First-principles data

According to HSE06, LaAg5Te4 (C2/m, no. 12) has a calculated minimum vertical band gap of 0.755 eV.
According to optB88-vdW, TeSe2 (C2) has a calculated minimum vertical band gap of 0.366 eV.
At the HSE03 level, BePbN2 (I-42d, no. 122) (lattice fixed to that of BeGeN2) shows a calculated minimum vertical band gap of 1.430 eV.
According to GW (G0W0@HSE06), C2N2S2Se (Pnma, no. 62) (at p = 1.5 GPa) has a calculated minimum vertical band gap of 4.626 eV.
At the DD-r2SCANH level, MgGeN2 (R-3m, no. 166) (uniaxially strained by -0.5% along [1-100]) shows a calculated minimum vertical band gap of 4.954 eV. As measured, MgGeN2 (Pna21) has a band gap of 4.28 eV (film, optical transmittance).
At the MN12-SX level, Y4Ag4Se3STe4 (Pm, no. 6) ([001]–[010] shear strain: +1.8%) shows a calculated minimum vertical band gap of 2.371 eV.
According to AM05, CsLi2Cl3 (P-4m2) (on the lattice of CsLi2Br3) has a calculated minimum vertical band gap of 4.888 eV.
According to PBEsol, Sr4NbSb3O14 (Cm, no. 8) (+2% (001) biaxial strain) (remark: doubtful) has a calculated minimum vertical band gap of 0.562 eV.
At the HSE06 level, Bi2Te3 (P2_1/m, no. 11) shows a calculated minimum vertical band gap of 1.378 eV and an optical transition energy (median) of 2.597 eV. In the lab, Bi2Te3 (R-3m) shows a smallest direct gap of 0.18 eV.
At the B3LYP level, Zn5HgSe3Te3 (P3m1) (+2.25% shear strain between [11-20] and [1-100]) shows a calculated minimum vertical band gap of 1.387 eV.
At the PBEsol0 level, ZrSiS4 (I4_1/amd, no. 141) shows a calculated minimum vertical band gap of 3.373 eV.
At the CAM-B3LYP level, Cs2RbLaF6 (Fm-3m, no. 225) shows a calculated minimum vertical band gap of 10.70 eV.
According to HSE06, LuCl3 (P6_3/m, no. 176) has a calculated minimum vertical band gap of 5.205 eV.
According to HSE06, Pb5Hf3Ti2O15 (R3m, no. 160) (at p = 10 GPa) has a calculated minimum vertical band gap of 3.790 eV.
According to CAM-B3LYP, orthorhombic PbO (uniaxially strained by +0.8% along [001]) has a calculated minimum vertical band gap of 6.326 eV. As measured, unstrained PbO (P4/nmm) has a smallest direct gap of 2.84 eV (300 K, optical absorption).
According to LDA, PbSe (Cmcm, no. 63) has a calculated minimum vertical band gap of 0.681 eV. Measurements on PbSe (rocksalt, Fm-3m) find a smallest direct gap of 0.29 eV (300 K, direct).
According to MN15, tetragonal BiOBr (P4/nmm, no. 129) (-1.5% (001) biaxial strain) has a calculated minimum vertical band gap of 5.122 eV and an optical transition energy (median) of 8.329 eV. Measurements on unstrained BiOBr (P4/nmm) find a smallest direct gap of 3.0 eV (293 K, optical absorption).
At the PBE0@PBE level, SrBaHf2O6 (P4/mmm, no. 123) shows a calculated minimum vertical band gap of 6.410 eV.
According to r2SCANh, C10H8Br2Cl2N2Pt (P-1, no. 2) (at p = 2 GPa) has a calculated minimum vertical band gap of 2.865 eV.
At the DD-r2SCANH level, C6H6BIO2 (P-1, no. 2) (at p = 0.5 GPa) shows a calculated minimum vertical band gap of 5.770 eV.
At the r²SCAN level, Sr2CaNAs (P4/mmm, no. 123) shows a calculated minimum vertical band gap of 0.566 eV.
At the r2SCANh level, Zn3Hg2S4Se (I-4m2, no. 119) shows a calculated minimum vertical band gap of 1.240 eV.
According to revM06, Bi3SbS3 (P2_1/m, no. 11) (-1% (100) biaxial strain) has a calculated minimum vertical band gap of 2.433 eV.
At the GW (G0W0@HSE06) level, BaLiBi (P63/mmc) (+1.8% shear strain between [0001] and [1-100]) shows a calculated minimum vertical band gap of 1.373 eV.
According to PBEsol, Cs4Ca4AsPSb2 (Aem2, no. 39) (at p = 4.5 GPa) has a calculated minimum vertical band gap of 1.481 eV.
According to HSE06, MgPb3S3Se (R3m, no. 160) (+4.5% (0001) biaxial strain) has a calculated minimum vertical band gap of 1.066 eV and an optical transition energy (median) of 3.761 eV.
At the HSE06 level, AlGa4NP4 (R3m) shows a calculated minimum vertical band gap of 0.920 eV.
At the MS-PBEl level, Ge2H4O2SSe (Pc, no. 7) shows a calculated minimum vertical band gap of 2.973 eV.
At the rev-vdW-DF2 level, ordered Mo0.75W0.25Se2 (P-6m2, no. 187) shows a calculated minimum vertical band gap of 1.299 eV.
At the GW (G0W0@r2SCAN) level, C4H20B4Cl2N2O6 (P-1, no. 2) shows a calculated minimum vertical band gap of 7.210 eV.
At the r2SCAN0 level, Sr4Bi2S (I4/mmm, no. 139) shows a calculated minimum vertical band gap of 1.762 eV.
At the HSE06 level, Cd5S2SeTe2 (Cm, no. 8) shows a calculated minimum vertical band gap of 1.331 eV.